Computed values

TaWN$_2$ (Imm2, No. 44) by PBE → a-axis length 2.924 Å, unit-cell parameter b 5.777 Å, lattice parameter c 5.041 Å, theoretical density 15.32 g/cm^3, average nearest-neighbor distance ⟨d$_{NN}$⟩ 2.207 Å
FeCoSi$_4$ (R$\bar{3}$m, No. 166) by PBEsol → a-axis length 3.780 Å, lattice parameter c 18.49 Å, theoretical density 4.945 g/cm^3, average nearest-neighbor distance ⟨d$_{NN}$⟩ 2.312 Å, shortest Fe–X distance (X in the first shell) 2.314 Å, distance from Fe to its farthest first-shell neighbor 2.318 Å
In3GaP4 (P-43m), +2.4% biaxial strain in the (111) plane by PBE → a-axis length 5.915 Å, theoretical density 4.322 g/cm^3, average nearest-neighbor distance ⟨d$_{NN}$⟩ 2.495 Å, shortest In–X distance (X in the first shell) 2.574 Å, distance from In to its farthest first-shell neighbor 2.609 Å, strain perpendicular to the (111) plane -1.215 %
HfTi$_5$N$_6$ (C2/m, No. 12) by PBEsol → a-axis length 9.534 Å, unit-cell parameter b 4.266 Å, lattice parameter c 6.036 Å, theoretical density 7.154 g/cm^3, average nearest-neighbor distance ⟨d$_{NN}$⟩ 2.090 Å, conventional unit-cell parameter β 108.4 degrees
dinickel germanide (P6$_3$/mmc, No. 194), biaxially strained by +1% in the (0001) plane by PBE → a-axis length 4.068 Å, lattice parameter c 5.058 Å, theoretical density 8.705 g/cm^3, average nearest-neighbor distance ⟨d$_{NN}$⟩ 2.409 Å, shortest Ni–X distance (X in the first shell) 2.349 Å, distance from Ni to its farthest first-shell neighbor 2.668 Å; vs observed: unstrained Ni2Ge (B8_1, P63/mmc): a = 3.934, c = 5.056 Å
PtPdSi (Pm, No. 6) by PBEsol → a-axis length 6.388 Å, unit-cell parameter b 3.520 Å, lattice parameter c 6.467 Å, theoretical density 12.93 g/cm^3, average nearest-neighbor distance ⟨d$_{NN}$⟩ 2.438 Å, conventional unit-cell parameter β 119.2 degrees
Sn$_4$Se$_3$STe$_4$, two-dimensional structure by PBE → a-axis length 7.920 Å, average nearest-neighbor distance ⟨d$_{NN}$⟩ 2.790 Å, vertical distance between the top and bottom atoms 3.418 Å, shortest Sn–X distance (X in the first shell) 2.664 Å, distance from Sn to its farthest first-shell neighbor 2.948 Å
orthorhombic YBa$_2$Cu$_3$O$_7$, biaxially strained by +1% in the (001) plane by r2SCAN → a-axis length 3.849 Å, unit-cell parameter b 3.912 Å, lattice parameter c 11.54 Å, theoretical density 6.365 g/cm^3, average nearest-neighbor distance ⟨d$_{NN}$⟩ 2.086 Å, shortest O–X distance (X in the first shell) 1.848 Å; vs observed: YBa2Cu3O7 (Pmmm): a = 3.813, b = 3.881, c = 11.633 Å (diffraction, on the paper's own axes); unstrained YBa2Cu3O7 (orthorhombic, Pmmm): density 6.3 g/cm³ (ceramic, 298 K, theoretical full density, oxygen-deficient O7-y)
FePdNi (Imm2, No. 44), -2% uniaxial deformation along [010] by PBEsol → a-axis length 2.649 Å, unit-cell parameter b 3.431 Å, lattice parameter c 8.064 Å, theoretical density 10.01 g/cm^3, average nearest-neighbor distance ⟨d$_{NN}$⟩ 2.512 Å, shortest Fe–X distance (X in the first shell) 2.472 Å
α′-CoFe by PBEsol → a-axis length 2.811 Å, theoretical density 8.581 g/cm^3, average nearest-neighbor distance ⟨d$_{NN}$⟩ 2.434 Å, shortest Co–X distance (X in the first shell) 2.434 Å, distance from Co to its farthest first-shell neighbor 2.434 Å; vs observed: a = 2.856 Å, density 8.23 g/cm³ (wairauite, calculated from X-ray cell)
SbBP$_2$ (P3m1, No. 156), under 4.5 GPa pressure by rev-vdW-DF2 → a-axis length 3.317 Å, lattice parameter c 22.44 Å, theoretical density 4.532 g/cm^3, average nearest-neighbor distance ⟨d$_{NN}$⟩ 2.196 Å, shortest P–X distance (X in the first shell) 1.915 Å, distance from P to its farthest first-shell neighbor 2.573 Å
HfZrTiN$_3$ (C2/m, No. 12), biaxially strained by +0.5% in the (001) plane by r2SCAN → a-axis length 12.06 Å, unit-cell parameter b 3.111 Å, lattice parameter c 7.526 Å, theoretical density 8.923 g/cm^3, average nearest-neighbor distance ⟨d$_{NN}$⟩ 2.193 Å, shortest Zr–X distance (X in the first shell) 2.247 Å
MoSn$_3$S$_8$ (R$\bar{3}$m, No. 166), biaxially strained by -3.6% in the (11$\bar{2}$0) plane by PBE → a-axis length 7.343 Å, lattice parameter c 17.17 Å, theoretical density 4.272 g/cm^3, average nearest-neighbor distance ⟨d$_{NN}$⟩ 2.495 Å, shortest Mo–X distance (X in the first shell) 2.428 Å, distance from Mo to its farthest first-shell neighbor 2.446 Å
VMoS$_5$ (I4mm, No. 107) by PBE → a-axis length 6.244 Å, lattice parameter c 10.95 Å, theoretical density 2.390 g/cm^3, average nearest-neighbor distance ⟨d$_{NN}$⟩ 2.215 Å
Na$_2$Ba$_2$H$_3$F$_3$ (P$\bar{4}$m2, No. 115), under 12 GPa pressure by PBEsol → a-axis length 3.963 Å, lattice parameter c 7.873 Å, theoretical density 5.112 g/cm^3, average nearest-neighbor distance ⟨d$_{NN}$⟩ 2.113 Å, shortest F–X distance (X in the first shell) 1.986 Å, distance from F to its farthest first-shell neighbor 2.041 Å
iron chromium sulfide (Fd$\bar{3}$m, No. 227), under 5 GPa pressure by PBE → a-axis length 9.715 Å, theoretical density 4.174 g/cm^3, average nearest-neighbor distance ⟨d$_{NN}$⟩ 2.263 Å; vs observed: FeCr2S4 (Fd-3m) at ambient pressure: a = 9.989 Å (180 K, high-resolution synchrotron powder diffraction); FeCr2S4 (daubreeite, spinel type, Fd-3m) at ambient pressure: density 3.866 g/cm³ (298 K, X-ray diffraction)
MoCrO$_6$ (Amm2, No. 38) by r2SCAN → a-axis length 6.845 Å, unit-cell parameter b 5.790 Å, lattice parameter c 5.718 Å, theoretical density 3.575 g/cm^3, average nearest-neighbor distance ⟨d$_{NN}$⟩ 1.686 Å, shortest Cr–X distance (X in the first shell) 1.591 Å
SnHfS$_2$Se$_2$, two-dimensional structure by PBEsol → a-axis length 3.651 Å, unit-cell parameter b 6.456 Å, average nearest-neighbor distance ⟨d$_{NN}$⟩ 2.589 Å, vertical distance between the top and bottom atoms 3.264 Å
ordered Mg$_{0.5}$Hg$_{0.5}$S (R3m, No. 160), -0.8% uniaxial deformation along [11$\bar{2}$0] by LDA → a-axis length 4.067 Å, lattice parameter c 19.61 Å, theoretical density 5.155 g/cm^3, average nearest-neighbor distance ⟨d$_{NN}$⟩ 2.450 Å, shortest S–X distance (X in the first shell) 2.426 Å, distance from S to its farthest first-shell neighbor 2.521 Å
SrZrFe$_4$ (F$\bar{4}$3m, No. 216), under 4 GPa pressure by PBE → a-axis length 7.213 Å, theoretical density 7.120 g/cm^3, average nearest-neighbor distance ⟨d$_{NN}$⟩ 2.689 Å, shortest Sr–X distance (X in the first shell) 2.991 Å, distance from Sr to its farthest first-shell neighbor 3.123 Å
WMoN2 (Pnnm), +0.8% biaxial strain in the (001) plane by PBE → a-axis length 4.989 Å, unit-cell parameter b 5.795 Å, lattice parameter c 2.837 Å, theoretical density 12.46 g/cm^3, average nearest-neighbor distance ⟨d$_{NN}$⟩ 2.192 Å, shortest Mo–X distance (X in the first shell) 2.193 Å
TaRu2 (Fd-3m) by PBE → a-axis length 7.200 Å, theoretical density 13.63 g/cm^3, average nearest-neighbor distance ⟨d$_{NN}$⟩ 2.692 Å
Y$_2$ScInN$_4$ (I4/mmm, No. 139), biaxially strained by +2% in the (110) plane by PBE → a-axis length 4.792 Å, lattice parameter c 9.781 Å, theoretical density 5.822 g/cm^3, average nearest-neighbor distance ⟨d$_{NN}$⟩ 2.350 Å, shortest In–X distance (X in the first shell) 2.396 Å, distance from In to its farthest first-shell neighbor 2.623 Å
Mn5Ge2Si (Pbam) by PBE → a-axis length 5.151 Å, unit-cell parameter b 10.15 Å, lattice parameter c 3.797 Å